First-principles data

When orthorhombic Pd2PtB (Pnma, No. 62) is calculated with r2SCAN meta-GGA, the V/N is 13 Å³/atom. We ran r2SCAN meta-GGA on triclinic Sr6Ni2MnMo3O18 (P-1, No. 2) and found that its V/N is 12 Å³/atom. In the lab, CaIn2S4 (Fd-3m) shows a volume of 22.33 Å³/atom (diffraction). When CaIn2S4 (Cccm) is calculated with r2SCAN meta-GGA, the V/N is 24 Å³/atom. When Cr2Te4O11 (P21/c) is measured, the volume is 14.93 Å³/atom (diffraction). When monoclinic Cr2Te4O11 (P21/c, No. 14) is calculated with r2SCAN meta-GGA, the V/N is 15 Å³/atom. We ran r2SCAN meta-GGA on Sc3MgCu8 (P3m1) and found that its V/N is 15 Å³/atom. When rhombohedral Sr4LaSbTe2Se2 (R3m, No. 160) is calculated with r2SCAN+rVV10, the V/N is 34 Å³/atom. We ran r2SCAN+rVV10 on orthorhombic ReIrPt (Pnma, No. 62) and found that its V/N is 15 Å³/atom. We ran r2SCAN meta-GGA on monoclinic Sr2Th3Hf5N10 (C2/m, No. 12) and found that its V/N is 14 Å³/atom. When Ti4NbN5 (C2/m) is calculated with r2SCAN meta-GGA, the V/N is 10 Å³/atom. We ran r2SCAN+rVV10 on Mg2InN (P63/mmc) and found that its V/N is 17 Å³/atom. Experiment gives FeAl (Pm-3m) a volume of 12.32 Å³/atom (diffraction). We ran r2SCAN meta-GGA on tetragonal FeAl (P4/mmm, No. 123) and found that its V/N is 13 Å³/atom. When monoclinic OsSbP (P21/c, No. 14) is calculated with HSE06 hybrid DFT, the V/N is 18 Å³/atom. When monoclinic CsNaLi6Si8O20 (C2/m, No. 12) is calculated with r2SCAN+rVV10, the V/N is 13 Å³/atom. When rhombohedral GeSb2Se4 (R3m, No. 160) is calculated with r2SCAN+D4, the V/N is 26 Å³/atom. When Ti2V3B2N3 (Cmmm) is calculated with r2SCAN meta-GGA, the V/N is 9 Å³/atom. Experiment gives Al4SiC4 (P63mc) a volume of 11.20 Å³/atom (298 K, diffraction). We ran HSE06 hybrid DFT on alpha-Al4SiC4 and found that its V/N is 11 Å³/atom. In experiments on TlInTe2 (I4/mcm), the volume is 32.38 Å³/atom (diffraction). We ran HSE06 hybrid DFT on TlSe-type TlInTe2 and found that its V/N is 34 Å³/atom. When triclinic Bi6As10O23 (P1, No. 1) is calculated with r2SCAN+rVV10, the V/N is 16 Å³/atom. When AuIn2 (Fm-3m) is measured, the volume is 22.91 Å³/atom (diffraction). We ran DFT (PBEsol) on fluorite-type AuIn2 and found that its V/N is 23 Å³/atom. We ran r2SCANh on monoclinic AgVF6 (C2/m, No. 12) and found that its V/N is 14 Å³/atom. We ran HSE06+D3 on orthorhombic CuSO3F (Pbca, No. 61) and found that its V/N is 15 Å³/atom. When ZrO2 (P21/c) is measured, the volume is 11.74 Å³/atom (diffraction). When monoclinic ZrO2 (C2/m, No. 12) is calculated with r2SCAN meta-GGA, the V/N is 15 Å³/atom. Measurements on LiAlO2 (P41212) find a volume of 10.43 Å³/atom (345 K, diffraction). We ran PBE0 on layered α-LiAlO2 and found that its V/N is 8 Å³/atom. We ran r2SCAN meta-GGA on orthorhombic Ti6Si8TeS (Imm2, No. 44) and found that its V/N is 16 Å³/atom. When KLa7Pt2Rh2Te6 (P-3m1) is calculated with r2SCAN+rVV10, the V/N is 31 Å³/atom. We ran r2SCAN meta-GGA on tetragonal Li6Cu4MgZn4Si5S20 (I-4, No. 82) and found that its V/N is 19 Å³/atom. We ran r2SCAN+rVV10 on tetragonal MgBeC (P4/nmm, No. 129) and found that its V/N is 9 Å³/atom. When Hf4TlGaPbN2 (P3m1) is calculated with r2SCAN meta-GGA, the V/N is 18 Å³/atom. We ran r2SCAN+rVV10 on rhombohedral UB6O12 (R-3, No. 148) and found that its V/N is 13 Å³/atom. When trigonal IrAuSn2 (P-3m1, No. 164) is calculated with r2SCAN+rVV10, the V/N is 21 Å³/atom. When tetragonal Li2PbHgTe4 (I-42m, No. 121) is calculated with r2SCAN+rVV10, the V/N is 33 Å³/atom. When Hg2TaF6 (P-31m) is calculated with r2SCAN+rVV10, the V/N is 16 Å³/atom.